| crystal | space group | system | functional | remark | computed bandgap energy [eV] | measured |
|---|---|---|---|---|---|---|
| Ir3Si | I4/mcm | (101) surface plane, film thickness 6.6 Å | HSE | - | 0.00 | - |
| BaAuSn | P63/mmc | - | GGA-PBEsol | - | 0.00 | - |
| Sr2LaAl2Ge4 | C2/m | - | DFT-LDA | - | 0.00 | - |
| Zr3NbC2N2 | P-6m2 | (11-20) surface plane, film thickness 6.3 Å | HISS | - | 0.00 | - |
| In2PbF4 | I4/mmm | 2D form, number of layers: 3 | DFT-LDA | - | 0.95 | - |
| Ti4Ru5Al | P4/mmm | (101) surface plane, film thickness 11.9 Å | HSE | - | 0.00 | - |
| ZrSn3O8 | Immm | - | GW (G0W0 from r2SCAN) | - | 3.82 | - |
| LaPdAuSn2 | P4/nmm | (100) surface, 6.9 Å film | HSE | - | 0.00 | - |
| Au2AgAl | P4/mmm | - | HISS | - | 0.00 | - |
| Ge2SeTe | Pmc21 | sheet, 2 layers | HSE12 | doubtful: the cells may differ in a second way, such as a distortion that only some of them made, so their differences needn't come from the stated change | 1.03 | - |
| La5AgZn4 | - | (110) thin film, around 8 angstroms thick, outermost silver swapped out for gold | SOGGA | - | 0.00 | - |
| CoSn4 | P4/nbm | (100) surface plane, film thickness 12.4 Å | r2SCAN+rVV10 | - | 0.00 | - |
| Ni2AuZn | Pmmn | - | HSE | - | 0.00 | - |
| TiMoReS6 | Cm | - | HSE06+D3(BJ) | - | 0.00 | - |
| Sr2SnSb2 | P4/mbm | (100) surface plane, film thickness 12.3 Å | r²SCAN | - | 0.00 | - |
| Mg2LaZn2Sn2 | R-3m | - | HSE | - | 0.00 | - |
| BaAgSbSe3 | P21/m | - | HSE | - | 1.43 | - |
| Ga2InB3AsSb5 | Pmm2 | - | HSE | - | 0.00 | - |
| chalcopyrite silver aluminum selenide | - | - | DD-r2SCANH | - | 2.61 | band gap = 2.55 eV |
| Mn3Fe2Co2 | R-3m | (11-20) surface plane, film thickness 4.8 Å | r²SCAN | doubtful | 0.00 | - |
| ScCoP | Pnma | (010) surface plane, film thickness 5.6 Å | r2SCAN+rVV10 | - | 0.00 | - |
| Sc2O | I41/amd | (101) surface plane, film thickness 11.9 Å | HSE12s | - | 0.00 | - |
| GeTe2 | I-42d | (110) surface, 10.3 Å film | GW (G0W0 from r2SCAN) | - | 1.07 | GeTe2 (phase not stated): optical gap = 0.7 eV (film, crystallised by annealing at 200 C, 100 nm thick, Tauc plot) |
| LiNi2Si | Fm-3m | (110) surface, 7.7 Å film | HSE | - | 0.00 | - |
| SrRhZn | Pnma | (110) surface plane, film thickness 7.7 Å | GGA-PBEsol | - | 0.00 | - |
| CsRbTlSb | Imm2 | (100) surface, 9.2 Å film | HISS | - | 0.86 | - |
| Cu2GaBS4 | Ama2 | - | GGA-PBEsol | - | 0.00 | - |
| Y5CuGa4 | P4/mmm | (110) surface, 7.4 Å film | GGA-PBEsol | - | 0.00 | - |
| BaSr2Zn | - | (110) thin film, film thickness ~8 Å, plane indexed on the ordered lattice | HSE12s+SOC | - | 0.00 | - |
| TaPt2 | Pnma | (001) surface, 12.8 Å film | HSE | - | 0.00 | - |
| WRu2Si | - | (110) thin film, about 8 Å thick, orientation given in the ordered crystal's axes, with cobalt in place of the outermost ruthenium | HSE | - | 0.00 | - |
| Ta3Nb5W6 | Amm2 | - | GGA-PBEsol | doubtful: it relaxed to a cell whose proportions differ from the given one's by over 8% | 0.00 | - |